| formula | symmetry | system | measured | theory | result |
|---|---|---|---|---|---|
| CoGaGe | Pnma | (001) plane strained biaxially by -0.75% | - | r²SCAN | cell length a 7.711 Å; length of lattice vector b 3.949 Å; lattice parameter c 5.615 Å; density 7.820 g/cm3; mean distance to the closest neighbouring atom 2.373 Å; smallest first-neighbour distance of cobalt 2.360 Å |
| Bi₃SbSeTe₅ | Pm | (001) plane strained biaxially by +1% | - | HSE06+D3 | cell length a 7.532 Å; length of lattice vector b 4.350 Å; lattice parameter c 10.47 Å; density 7.309 g/cm3; mean distance to the closest neighbouring atom 3.017 Å; smallest first-neighbour distance of antimony 2.936 Å |
| A15 Zr₃Au | - | - | a = 5.482 Å (A15) | r²SCAN | cell length a 5.510 Å; density 9.343 g/cm3; mean distance to the closest neighbouring atom 2.836 Å |
| BaPbCl₄ | P4/mmm | - | - | HSE | cell length a 5.069 Å; lattice parameter c 7.194 Å; density 4.370 g/cm3; mean distance to the closest neighbouring atom 3.080 Å |
| TaW₂S₆ | Cm | under uniaxial strain of -0.8% in the [010] direction | - | r²SCAN+D3(BJ) | cell length a 12.30 Å; length of lattice vector b 3.204 Å; lattice parameter c 9.624 Å; density 7.513 g/cm3; mean distance to the closest neighbouring atom 2.411 Å; smallest first-neighbour distance of tantalum 2.432 Å |
| Sn₄Se₃SC₄N₄F₄ | Pm | (001) plane strained biaxially by +1.5% | - | r²SCAN+rVV10 | cell length a 7.796 Å; length of lattice vector b 4.366 Å; lattice parameter c 11.93 Å; density 3.779 g/cm3; mean distance to the closest neighbouring atom 1.704 Å; smallest first-neighbour distance of fluorine 2.195 Å |
| CaAu₄Ag₂ | I4/mmm | - | - | r²SCAN | cell length a 7.145 Å; lattice parameter c 5.380 Å; density 12.62 g/cm3; mean distance to the closest neighbouring atom 2.816 Å |
| CaY₂ZrO₆ | R3 | - | - | HSE | cell length a 5.696 Å; lattice parameter c 14.97 Å; density 4.796 g/cm3; mean distance to the closest neighbouring atom 2.154 Å; smallest first-neighbour distance of calcium 2.292 Å; distance from calcium to the furthest atom in its first coordination sphere 2.478 Å |
| C₅H₈O₃S₂ | P2₁/c | at p = 1 GPa | C5H8O3S2 (P21/c): a = 4.739, b = 14.784 Å (single crystal, 150 K, single-crystal X-ray diffraction, on the paper's own axes) | HSE06+D3 | cell length a 4.590 Å; length of lattice vector b 14.34 Å; lattice parameter c 11.38 Å; density 1.623 g/cm3; mean distance to the closest neighbouring atom 1.189 Å; smallest first-neighbour distance of carbon 1.088 Å |
| Ta₂Nb₅ | I4/mmm | (001) plane strained biaxially by -2% | - | r²SCAN | cell length a 3.235 Å; lattice parameter c 23.66 Å; density 11.09 g/cm3; mean distance to the closest neighbouring atom 2.838 Å; smallest first-neighbour distance of niobium 2.833 Å; distance from niobium to the furthest atom in its first coordination sphere 2.846 Å |
| Ca₃ScNSb₂ | Immm | under uniaxial strain of +0.5% in the [010] direction | - | HSE | cell length a 4.492 Å; length of lattice vector b 4.741 Å; lattice parameter c 16.01 Å; density 4.116 g/cm3; mean distance to the closest neighbouring atom 2.613 Å; smallest first-neighbour distance of calcium 2.370 Å |
| C₅H₄N₂O₃S₂ | P1̄ | at p = 2 GPa | C5H4N2O3S2 (P-1): a = 5.833, b = 7.459, c = 9.197 Å (293 K, X-ray diffraction, on the paper's own axes) | HSE06+D3 | cell length a 5.666 Å; length of lattice vector b 7.218 Å; lattice parameter c 8.686 Å; density 2.099 g/cm3; mean distance to the closest neighbouring atom 1.230 Å; smallest first-neighbour distance of nitrogen 1.011 Å |